DFT results

GGA-PBEsol run on SnGeSiSe6 [P2], +0.8% biaxial strain in the (100) plane finished: E_strained − E_unstrained = 0.451 meV per atom, mean in-plane stress (negative in compression) = 0.269 GPa
GGA-PBEsol run on Co3Ni5Ge2Si2 [P3m1], on the lattice of Pt3Ni5Ge2Si2 finished: average nearest-neighbour interatomic distance = 2.371 Å, mean radius of the first coordination shell around the cobalt site = 2.644 Å
PET-MAD-S 1.6+D3(BJ) (machine-learned potential) run on InAl2Bi3 [I-4m2] finished: bulk elastic modulus = 44 GPa
GGA-PBE run on MnFe2Ni2 [P4/mmm], -2.25% uniaxial strain along [001] (remark: doubtful) finished: net magnetic moment μ = 1.3 μ_B/atom
CHGNet 0.3.0 (machine-learned potential) run on cubic VCa3O4 [Pm-3m, #221] finished: ΘD (elastic) = 586.8 K
rev-vdW-DF2 run on InVP2Cl2 [Pm] finished: maximum spin magnetic moment on a single atom = 1.751 μ_B
GGA-PBE run on rhombohedral Zn3Cd2Mg2O7 [R3m, #160], (0001) in-plane biaxial strain of +2.4%, no out-of-plane cell relaxation (remark: doubtful: the gap is so narrow that the bands may be inverted) finished: directional harmonic mean hole mass ⟨1/mh*⟩⁻¹ = 0.500 m0
RPBE run on tetragonal TaAlCa2O6 [I4/m, #87], 12 GPa (remark: doubtful) finished: directional harmonic mean hole mass ⟨1/mh*⟩⁻¹ = 2.041 m0
PET-OMat-S (machine-learned potential) run on tetragonal SiGe [I-4m2, #119] finished: volume = 17 Å³ per atom
r2SCAN+rVV10 run on 3R-TaS2 [R3m, #160] finished: volume = 20 Å³ per atom [experiment: TaS2 (Fmm2): volume = 35.06 Å³/atom (diffraction)]
LDA run on rhombohedral NbSbCl [R3m, #160] finished: density of states within about 0.2 eV of the Fermi energy = 0.516 states/eV per atom, Fermi-surface average of vF = 4.285 10⁵ m/s
revPBE run on 4H-SiC, +1% biaxial strain parallel to (0001) finished: directional harmonic mean hole mass ⟨1/mh*⟩⁻¹ = 0.595 m0, E_strained − E_unstrained = 3.240 meV per atom, mean in-plane stress (negative in compression) = 5.432 GPa [experiment: unstrained SiC (4H, P63mc): hole mass = 1 m_e (density-of-states)]
GGA-PBEsol run on spinel Ge3N4 finished: static εr = 16 [experiment: Ge3N4 (amorphous): static permittivity = 8 (CVD film)]
GGA-PBE run on MgZnO2 [P3m1], +1% uniaxial strain along [0001] finished: computed direct band gap = 1.674 eV [experiment: MgZnO2 (alloy, P63mc): band gap = 4.5 eV (film)]
r2SCAN+SOC run on tetragonal GeHgSTe [P4/mmm, #123] finished: density of states within about 0.2 eV of the Fermi energy = 0.239 states/eV per atom
GGA-PBE run on HfSe2, 2D sheet, biaxial in-plane strain ε = +1% finished: electron affinity (EA) = 4.8 eV